With DD-r2SCANH with spin-orbit coupling, we obtain for RhBO3 (No. 176) an Eg^dir − Eg (DD-r2SCANH) of 0.03 eV.
With Boltzmann equation in PET-MAD, on a structure that the potential relaxed and DFT didn't, we obtain for Y2O3 (No. 167) (temperature: 300) a MLIP-BTE ⟨κ_lat⟩ at room temperature of 13.78 W m-1 K-1, a phonon thermal conductivity in the direction of highest conductivity at room temperature from Boltzmann transport calculations with an ML potential of 13.88 W m-1 K-1, a smallest eigenvalue of κ_lat (ML potential, phonon BTE, T = 300 K) of 13.58 W m-1 K-1, a highest-to-lowest directional ratio of lattice thermal conductivity κl at room temperature obtained by solving the BTE with a machine learning potential (MLP) of 1.02, an average lattice thermal conductivity without isotope scattering at room temperature from the Boltzmann transport equation with a machine-learned interatomic potential of 13.78 W m-1 K-1 and a mean frequency-normalised phonon linewidth at room temperature from MLIP-based Boltzmann transport of 1.6 %. In the lab, Y2O3 (Ia-3) shows a thermal conductivity of 12.8 W/(m K) (295 K).